When ScTe in No. 194 (+3% uniaxial deformation along [11-20]) is calculated with r²SCAN, the cell length c is 13.61 Å, the mass per unit volume is 5.561 g/cm³, the avg. NN distance rNN is 2.919 Å, the d_min(Sc–first shell) is 2.898 Å, the maximum distance from Sc to its first-shell neighbors is 3.010 Å and the mean transverse normal strain is -0.948 %. When unstrained ScTe (P63/mmc) is measured, a = 4.097, c = 13.602 Å (293 K, diffraction). When unstrained ScTe (hexagonal, P63/mmc) is measured, the density is 5.65 g/cm³ (298 K). We ran r²SCAN on β-quartz SiO2 (under biaxial strain of -1.2% in the (10-10) plane) and found that its cell length c is 5.478 Å, its mass per unit volume is 2.462 g/cm³, its avg. NN distance rNN is 1.604 Å, its d_min(O–first shell) is 1.601 Å, its maximum distance from O to its first-shell neighbors is 1.606 Å and its strain perpendicular to the (10-10) plane is 1.237 %. As measured, unstrained SiO2 (high quartz, P6222) has a = 4.999, c = 5.457 Å (high-temperature form) and a density of 2.52 g/cm³ (theoretical density, high-temperature phase). When ordered Hf0.5Zr0.5GeO4 in No. 82 (+0.5% uniaxial deformation along [110]) is calculated with GGA-PBE, the cell length c is 10.63 Å, the mass per unit volume is 7.043 g/cm³, the avg. NN distance rNN is 1.854 Å, the d_min(Zr–first shell) is 2.148 Å, the maximum distance from Zr to its first-shell neighbors is 2.292 Å and the mean transverse normal strain is -0.165 %. We ran GGA-PBE on layered hexagonal AlN (under biaxial strain of -1.5% in the (10-10) plane) and found that its cell length c is 4.124 Å, its mass per unit volume is 3.475 g/cm³, its avg. NN distance rNN is 1.911 Å, its d_min(N–first shell) is 1.911 Å, its maximum distance from N to its first-shell neighbors is 2.062 Å and its strain perpendicular to the (10-10) plane is 1.356 %. Measurements on unstrained AlN (2H, P63mc) find a density of 3.26 g/cm³. We ran GGA-PBEsol on TaO2F in No. 131 (under biaxial strain of -2.4% in the (100) plane) and found that its cell length c is 7.534 Å, its mass per unit volume is 6.707 g/cm³, its avg. NN distance rNN is 1.918 Å, its d_min(Ta–first shell) is 1.882 Å, its maximum distance from Ta to its first-shell neighbors is 1.979 Å and its strain perpendicular to the (100) plane is 0.306 %. We ran GGA-PBEsol on HfCo6Ge3Si3 in No. 187 (+1.5% uniaxial deformation along [11-20]) and found that its cell length c is 7.607 Å, its mass per unit volume is 8.606 g/cm³, its avg. NN distance rNN is 2.388 Å, its d_min(Co–first shell) is 2.346 Å, its maximum distance from Co to its first-shell neighbors is 2.593 Å and its mean transverse normal strain is -0.315 %. We ran GGA-PBEsol on AuCdGe8 in No. 65 (remark: doubtful) and found that its cell length c is 6.160 Å. We ran DFT-LDA on CaHfO2F2 in No. 160 (-0.8% uniaxial deformation along [11-20]) and found that its cell length c is 18.09 Å, its mass per unit volume is 6.895 g/cm³, its avg. NN distance rNN is 2.120 Å, its d_min(O–first shell) is 1.950 Å, its maximum distance from O to its first-shell neighbors is 2.659 Å and its mean transverse normal strain is 0.276 %. When Pt2Si in No. 194 (under an applied pressure of 3 GPa) is calculated with GGA-PBE (remark: doubtful), the cell length c is 6.220 Å. We ran PBE+D3(BJ) on MoPtS4 in No. 187 (-1.6% uniaxial deformation along [11-20]) and found that its cell length c is 11.80 Å, its mass per unit volume is 6.525 g/cm³, its avg. NN distance rNN is 2.406 Å, its d_min(S–first shell) is 2.398 Å, its maximum distance from S to its first-shell neighbors is 2.431 Å and its mean transverse normal strain is 0.545 %. We ran r²SCAN on bct Sn in No. 139 (-2.4% uniaxial deformation along [100]) and found that its cell length c is 3.447 Å, its mass per unit volume is 7.334 g/cm³, its avg. NN distance rNN is 3.283 Å, its d_min(Sn–first shell) is 3.283 Å, its maximum distance from Sn to its first-shell neighbors is 3.447 Å and its mean transverse normal strain is 0.826 %. Experiment gives unstrained Sn (I4/mmm) a = 3.182, c = 5.831 Å (diffraction). Experiment gives unstrained Sn (white, tetragonal, I41/amd) a density of 7.287 g/cm³. When Au3Bi2Sn in C2/m is calculated with GGA-PBEsol (remark: doubtful), the cell length c is 5.712 Å. When AuCuIn in No. 156 is calculated with GGA-PBE (remark: doubtful), the cell length c is 3.112 Å. When MgZnO2 in R-3m (-0.8% uniaxial strain along [1-100]) is calculated with GGA-PBEsol, the cell length c is 14.64 Å, the mass per unit volume is 5.314 g/cm³, the avg. NN distance rNN is 2.099 Å, the d_min(O–first shell) is 2.091 Å, the maximum distance from O to its first-shell neighbors is 2.146 Å and the mean transverse normal strain is 0.219 %. When AlB5N5P in No. 8 is calculated with PBE+D3(BJ) (remark: doubtful), the cell length c is 10.39 Å. When FeO in No. 166 is calculated with GGA-PBEsol (remark: doubtful), the cell length c is 8.156 Å. Measurements on FeO (R-3m) find a = 3.038, c = 7.559 Å (8 K, diffraction). We ran GGA-PBE on AgNiAl3 in No. 160 (remark: doubtful) and found that its cell length c is 32.78 Å. We ran GGA-PBE on MnFeAs in No. 189 (under biaxial strain of -1.5% in the (10-10) plane) and found that its cell length c is 3.292 Å, its mass per unit volume is 7.965 g/cm³, its avg. NN distance rNN is 2.411 Å, its d_min(As–first shell) is 2.333 Å, its maximum distance from As to its first-shell neighbors is 2.571 Å and its strain perpendicular to the (10-10) plane is 1.448 %. In experiments on unstrained MnFeAs (P-62m), a = 6.263, c = 3.544 Å (diffraction). When Pb2Zn3P2O2 in No. 139 (-1.2% uniaxial deformation along [100]) is calculated with PBE+D3(BJ), the cell length c is 18.10 Å, the mass per unit volume is 7.929 g/cm³, the avg. NN distance rNN is 2.346 Å, the d_min(Pb–first shell) is 2.598 Å, the maximum distance from Pb to its first-shell neighbors is 2.624 Å and the mean transverse normal strain is 0.456 %. We ran GGA-PBEsol on NiO in No. 131 (-1% uniaxial deformation along [100]) and found that its cell length c is 4.975 Å, its mass per unit volume is 6.496 g/cm³, its avg. NN distance rNN is 1.860 Å, its d_min(Ni–first shell) is 1.859 Å, its maximum distance from Ni to its first-shell neighbors is 1.865 Å and its mean transverse normal strain is 0.238 %. When unstrained NiO (cubic, Fm-3m) is measured, the density is 6.67 g/cm³ (298 K). We ran GGA-PBEsol on Mg2SiO4 in No. 164 (under biaxial strain of -3% in the (10-10) plane) and found that its cell length c is 4.647 Å, its mass per unit volume is 3.285 g/cm³, its avg. NN distance rNN is 1.753 Å, its d_min(Mg–first shell) is 2.013 Å, its maximum distance from Mg to its first-shell neighbors is 2.313 Å and its strain perpendicular to the (10-10) plane is 3.026 %. Measurements on unstrained Mg2SiO4 (forsterite, Pnma) find a density of 3.21 g/cm³ (given as specific gravity). We ran PBE+D3(BJ) on trigonal Te in P3121 (-0.5% biaxial strain in the (10-10) plane) and found that its cell length c is 5.933 Å, its mass per unit volume is 6.707 g/cm³, its avg. NN distance rNN is 2.907 Å, its d_min(Te–first shell) is 2.906 Å, its maximum distance from Te to its first-shell neighbors is 2.908 Å and its strain perpendicular to the (10-10) plane is 0.597 %. Experimentally, unstrained Te (A8, P3121) has a density of 6.23 g/cm³ (X-ray). Experimentally, unstrained Te (hexagonal, P3121) has a = 4.45, c = 5.92 Å. We ran r²SCAN on ordered Hf0.25Zr0.5Ti0.25O2 in No. 121 (+1.5% uniaxial deformation along [100]) and found that its cell length c is 10.38 Å, its mass per unit volume is 6.720 g/cm³, its avg. NN distance rNN is 1.985 Å, its d_min(Zr–first shell) is 2.056 Å, its maximum distance from Zr to its first-shell neighbors is 2.066 Å and its mean transverse normal strain is -0.380 %. When ordered Mg0.5Zn0.5SiAs2 in No. 82 (-1.2% uniaxial deformation along [110]) is calculated with r²SCAN, the cell length c is 10.96 Å, the mass per unit volume is 4.143 g/cm³, the avg. NN distance rNN is 2.398 Å, the d_min(Si–first shell) is 2.356 Å, the maximum distance from Si to its first-shell neighbors is 2.371 Å and the mean transverse normal strain is 0.340 %.